First-principles data

* Bi₂NiRuZr₂ [I4̄2d]: PBEsol volume 20.7 Å³/atom
* nickel ditelluride (NiTe₂) [Cmcm]: LDA volume 22.3 Å³/atom [experiment: NiTe2 (P-3m1): volume = 22.94 Å³/atom (diffraction)]
* HfZrIrCo [F-43m]: r2SCAN+rVV10 (remark: not the ground state) volume 16.9 Å³/atom
* AgSe₂O₅ [C2/c]: rev-vdW-DF2 volume 15.1 Å³/atom
* Ba2ZrTiN4 [P4mm]: r2SCAN+rVV10 volume 17.0 Å³/atom
* VMo₃WC₅ [Amm2], +1% uniaxial strain along [001]: CHGNet 0.3.0 (machine-learned potential) volume 10.3 Å³/atom
* tantalum diarsenide (TaAs₂) [C2/m]: SOGGA volume 17.5 Å³/atom
* MoTa₅ [Cmmm]: EAM (force field) volume 17.6 Å³/atom